DFT results

DFT (PBE) gives CaF2-type nickel disilicide (uniaxial strain ∥ [110]: -2.25%, transverse dimensions constant) (remark: without LO-TO splitting) a highest Γ-point phonon frequency of 338 cm-1.
SevenNet-l3i5 (machine-learned potential) predicts that MnHfF6 (Fm-3m) has a cell volume per atom of 17.7 Å³ per atom.
PBE+D3(BJ) predicts that ordered InSe0.5S0.5 (Cm) (ordering with Cm symmetry, 67% of pairs unlike) has a configurational energy relative to the ordered Cm structure containing 39% unlike pairs of -1.601 meV/atom.
PBE0@PBE predicts that ordered Zn0.25Cd0.75S (P-43m) has a theoretical E_g^dir of 3.000 eV.
HSEsol predicts that In2Ga2AlP5 (R3m) (-3.6% biaxial strain in the (0001) plane) has a theoretical E_g^dir of 1.648 eV.
DFT (PBE) gives ordered Cd0.5Zn0.5Te (R3m) (under biaxial strain of -2.4% in the (0001) plane) a conduction-band effective mass of 0.06 m_e.
DFT (PBE) predicts that ordered MgCuS1.5Se0.5 (P3m1) has a cell volume per atom of 21.7 Å³ per atom.
DFT (PBEsol) gives Co9Cu5 (P3m1) ((0001) biaxial strain, ε_∥ = -2.4%, ε_⊥ = 0) a D(E) averaged from about 0.4 eV below to about 0.4 eV above E_F of 0.881 states/eV per atom, a DOS spin polarization near E_F of -48.18 %, a maximum atom-resolved spin moment of 1.592 Bohr magnetons, an E_strained − E_unstrained of 22.61 meV/atom and a mean in-plane stress (negative in compression) of -14.92 GPa.
DFT (PBE) gives VFe2Ni (R-3m) a magnetic moment per atom of 0.71 Bohr magnetons per atom.
GFN1-xTB (tight binding) gives In3GaN4 (P3m1) (-2% biaxial strain in the (0001) plane) a cell volume per atom of 15.7 Å³ per atom.
DFT (PBEsol) gives Ta3CN2 (Pmm2) (ε_[100] = -0.8%, uniaxial) a D(E) averaged from about 0.4 eV below to about 0.4 eV above E_F of 0.235 states/eV per atom, an E_strained − E_unstrained of 1.423 meV/atom and a uniaxial normal stress (compression negative) of -5.029 GPa.
DFT (PBE) predicts that ordered Na0.5Li0.5MoO2 (C2/m) (under biaxial strain of -0.8% in the (100) plane) (remark: doubtful) has a D(E) averaged from about 0.2 eV below to about 0.2 eV above E_F of 0.110 states/eV per atom.
DFT (PBEsol) gives strontium hydride fluoride (SrHF) (F-43m) (under biaxial strain of -1.5% in the (001) plane) a crystal density of 3.792 g/cc, an average nearest-neighbor distance ⟨d_NN⟩ of 2.483 angstrom, a distance from strontium to the closest atom in its first coordination shell of 2.483 angstrom, a d_max from Sr to its first coordination shell of 2.483 angstrom and a strain perpendicular to the (001) plane of 1.063 %.
DFT (PBEsol) gives alpha-quartz GeO2 (P3221) (remark: without LO-TO splitting) a highest Γ-point phonon frequency of 902 cm-1. When it is measured, the highest zone-centre phonon is 960 cm⁻¹ (Raman).
DFT (PBEsol) gives SnGe2Te3 (P-3m1) an a-axis lattice constant of 4.252 angstrom, a c of 10.45 angstrom, a crystal density of 6.564 g/cc, an average nearest-neighbor distance ⟨d_NN⟩ of 2.985 angstrom, a distance from tin to the closest atom in its first coordination shell of 3.114 angstrom and a d_max from Sn to its first coordination shell of 3.114 angstrom.
GFN1-xTB (tight binding) gives zinc-blende boron monoarsenide a cell volume per atom of 13.1 Å³ per atom. When it is measured, the volume is 13.63 Å³/atom (diffraction).
DFT (PBEsol) predicts that BeZn3S4 (P3m1) (remark: without LO-TO splitting) has a highest Γ-point phonon frequency of 581 cm-1.
DFT (PBEsol) predicts that MgCd5S3Se3 (Pm) has a conduction-band effective mass of 0.11 m_e.
DFT (PBEsol) predicts that Au3Sn (Fm-3m) has a D(E) averaged from about 0.2 eV below to about 0.2 eV above E_F of 0.214 states/eV per atom, a mean Fermi speed of 10.67 10⁵ m/s, a C11 of 115.9 GPa, a C12 of 128.1 GPa and a C44 of 23.78 GPa.
DFT-LDA gives WP (I41md) (on the lattice of TaP) (remark: doubtful: differences from other cells or methods may come from unequal k-meshes, smearings or other settings) a Voigt–Reuss–Hill shear modulus of 104.3 GPa, a modulus of elasticity (Hill average) of 264.2 GPa, a C11 of 329.0 GPa, a C12 of 135.8 GPa, a C13 of 125.3 GPa and a C33 of 272.9 GPa.
DFT (PBE) predicts that γ-MoC (P-6m2) has a heat of formation of -0.20 eV per atom. Experiment gives MoC (P-6m2) a formation enthalpy of -8.4 kJ/mol (simple hexagonal, 298 K).
MACE-MPA-0 (machine-learned potential) predicts that SnPbGe2 (P-4m2) (remark: without LO-TO splitting) has a highest Γ-point phonon frequency of 175 cm-1.
PBE+D3(BJ) predicts that VAsCl (Amm2) (under biaxial strain of -1.5% in the (100) plane) has a D(E) averaged from about 0.4 eV below to about 0.4 eV above E_F of 0.652 states/eV per atom, a DOS spin polarization near E_F of 6.56 %, an E_strained − E_unstrained of 2.984 meV/atom and a mean in-plane stress (negative in compression) of -1.893 GPa.
AM05 predicts that B2 CoFe (Pm-3m) has a magnetic moment per atom of 2.24 Bohr magnetons per atom. In the lab, it shows a saturation moment per atom of 2.35 μB (CsCl type (B2), atomically ordered).
revTPSS gives monoclinic silver orthovanadate (under biaxial strain of +3% in the (001) plane) a m_h* (harmonic average over directions) of 1.173 m_e, an E_strained − E_unstrained of 3.585 meV/atom and a mean in-plane stress (negative in compression) of 1.530 GPa.
DFT (PBE) gives SnWO5 (Pmc21) (remark: doubtful: it includes the strain energy of another functional's geometry) a heat of formation of -1.75 eV per atom.
GW (G₀W₀@LDA) predicts that cubic perovskite PbSnO3 (Pm-3m) has a theoretical bandgap energy of 2.45 eV. When PbSnO3 (Fd-3m) is measured, the band gap is 2.8 eV (powder, UV-vis diffuse reflectance).
MACE-MPA-0 (machine-learned potential) predicts that ZrTaAlC (P-6m2) has a Voigt–Reuss–Hill shear modulus of 88.98 GPa, a modulus of elasticity (Hill average) of 223.2 GPa, a frequency of the highest optical mode at Γ in the computed cell of 509.5 cm-1, a relative energy E_rel (reference: P-3m1 ordering) of -21.39 meV/atom, a Poisson's ratio from the Hill-averaged bulk and shear moduli of 0.254 and a longitudinal sound velocity v_l (polycrystalline) of 5.723 km s⁻¹.
PBE+U predicts that Cs2RbFe2F9 (P63/mmc) has a cell volume per atom of 19.0 Å³ per atom.
DFT (PBEsol) predicts that GaTaC2 (P63mc) has a cell volume per atom of 13.1 Å³ per atom.
rev-vdW-DF2 predicts that Ni2SSe (P4mm) has a crystal density of 5.572 g/cc, an average nearest-neighbor distance ⟨d_NN⟩ of 2.241 angstrom, an a-axis lattice constant of 3.743 angstrom, a c of 4.859 angstrom and a ⟨d_NN⟩ (Ni site, 8-fold coordination) of 2.461 angstrom.
DFT (PBEsol) predicts that LiCaP (P-62m) (+2% biaxial strain in the (0001) plane) has a minimum optical phonon frequency ω_min at the Γ point (imaginary modes negative) of 144.3 cm-1.